DFT results

| crystal | space group | system | method | computed smallest direct gap [eV] | observed |
|---|---|---|---|---|---|
| BiSbSTeSe | Cm | +2% biaxial strain in the (100) plane | HSE06+D3(BJ) | 0.569 | - |
| Ba3OTe2 | P-3m1 | - | r2SCAN0 | 3.326 | - |
| ilmenite lithium niobate | - | - | MN15-L | 4.655 | LiNbO3 (R3c): smallest direct gap = 4.3 eV (single crystal, 298 K, direct transition) |
| In5N2P2As | Imm2 | - | r2SCANh | 0.383 | - |
| YO2 | C2/m | - | HSE06 | 6.078 | - |
| W2ZnSrO8 | I-4 | - | DD-r2SCANH | 5.340 | - |
| Ga2GeO5 | Cmcm | - | HISS | 6.161 | - |
| gamma-gallium selenide | R3m | -2% uniaxial strain along [1-100] | r2SCAN+D3(BJ) | 1.645 | unstrained GaSe (R3m): band gap = 2.0 eV |